Simulation summary

Mn2Co3Au3 (P-4m2, #115) by MACE-MPA-0 (machine-learned potential) => V/N 14.5 Å3/atom
rock salt lanthanum phosphide (Fm-3m, #225) by DFT-LDA => V/N 26.4 Å3/atom [experiment: volume 27.34 Å³/atom (diffraction)]
Heusler MnNi2Ge (Fm-3m, #225) by PET-OMat-S (machine-learned potential) => V/N 12.1 Å3/atom
CaSc2Si2O8 (P-3c1, #165) by PET-OMat-S (machine-learned potential) => V/N 14.9 Å3/atom
calcium fluoride (Fm-3m, #225) by BLYP => V/N 14.4 Å3/atom [experiment: volume 13.58 Å³/atom (diffraction)]
TiAl3N4 (P-43m, #215) by GGA-PBE => V/N 11.1 Å3/atom
SnWO5 (Pm, #6), +1.6% isotropic strain within the (001) plane by SevenNet-l3i5 (machine-learned potential) => V/N 14.7 Å3/atom
Li2NbBiO6 (R3, #146), -2% isotropic strain within the (0001) plane by SevenNet-0 (machine-learned potential) => V/N 12.0 Å3/atom
LiAlHf2O6 (Pmm2, #25) by SevenNet-0 (machine-learned potential) => V/N 13.0 Å3/atom
orthorhombic perovskite BTO, +2% axial strain in the [010] direction by GGA-PBEsol => V/N 13.0 Å3/atom [experiment: unstrained BaTiO3 (Amm2): volume 12.87 Å³/atom (diffraction)]
face-centered cubic cobalt by GGA-PBE => V/N 10.9 Å3/atom [experiment: volume 11.13 Å³/atom (diffraction)]
tantalum phosphide (P-6m2, #187), under an applied pressure of 2.5 GPa by LAK => V/N 16.0 Å3/atom